First-principles data

| Crystal | Symmetry | Case | Functional | Remark | Result | experimental value |
|---|---|---|---|---|---|---|
| potassium rhodium phosphide KRh₂P₂ | I4/mmm | (100) face, 7.8 Å slab | LDA | - | density of states within about 0.2 eV of the Fermi energy 0.695 states/eV per atom | - |
| cadmium mercury sulfide CdHg₂S₃ | Cc | (010) face, 12.4 Å slab | HSE06 | - | E_vac − E_CBM 4.64 eV | - |
| Ni₃CuAl₄ intermetallic | Pmmm | neutral nickel-on-copper antisite defect, 32-atom supercell, elemental reference states | LDA | doubtful: it includes the strain energy of another functional's geometry | E_f -0.79 eV | - |
| Mg2Ir2Si | P4/mbm | (100) surface, 6.1 Å film | r2SCAN | - | calculated band gap 0.00 eV | - |
| BaPbHgO₂Br₂ | Cm | neutral lead monovacancy, 28-atom host supercell | DD-r2SCANH | - | calculated largest spacing between adjacent energy levels near the Fermi level 2.591 eV; calculated electronic gap between occupied and empty levels 2.231 eV | - |
| PtNiAgAl₃ intermetallic | P3m1 | (112̄0) face, 5.8 Å slab | HSE06 | - | electron work function 4.31 eV | - |
| V₂FeNiSn₂ intermetallic | I4̄2d | - | r2SCAN | - | electron band mass 1.36 m0 | - |
| LaPtCu₄ intermetallic | P6̄m2 | nickel dopant on a platinum site, on 1 of 6 sublattice sites | r2SCAN | - | ΔE_sub 1.28 eV | - |
| Ge₂Si | Pmm2 | phosphorus dopant on a silicon site (site 1 of 4), on 1 of 16 sublattice sites | HSE06 | doubtful: it includes the strain energy of another functional's geometry | ΔE_sub 0.75 eV | - |
| Ru2Co2CuAl5 | P4/mmm | (101) surface, 11.6 Å film | PBEsol | - | net magnetic moment μ 0.12 Bohr magnetons per atom | - |
| LiFeSi₂O₆(110) | C2/c | 12.6 Å slab | HSE06 | not the ground state; doubtful: two programs disagree under PBEsol | calculated band gap 3.67 eV | - |
| NbMo2 | P-3m1 | (10-10) surface, 3.9 Å film | LDA | - | electron work function 3.79 eV | - |
| Lu2S2Te | Immm | (010) surface, 5.2 Å film | HISS | - | ionization energy 6.53 eV | - |
| Rb₂In₂As₂O | C2/m | - | optB88-vdW | doubtful | hole conductivity effective mass (directional harmonic mean) 0.370 m0 | - |
| HfS3 | P21/m | Ru substituting for S (site 2 of 3), 8.33% Ru | DD-RSH-CAM | - | calculated largest spacing between adjacent energy levels near the Fermi level 1.647 eV; calculated electronic gap between occupied and empty levels 1.647 eV; total spin magnetic moment of the cell 2 μB; maximum local spin moment 1.434 μB | undoped HfS3 (monoclinic P2_1/m, P21/m): band gap 2.45 eV (single crystal, UV-VIS absorption) |
| gold rhodium oxide AuRhO₂ | P6₃/mmc | - | PBEsol | - | electron band mass 0.54 m0 | - |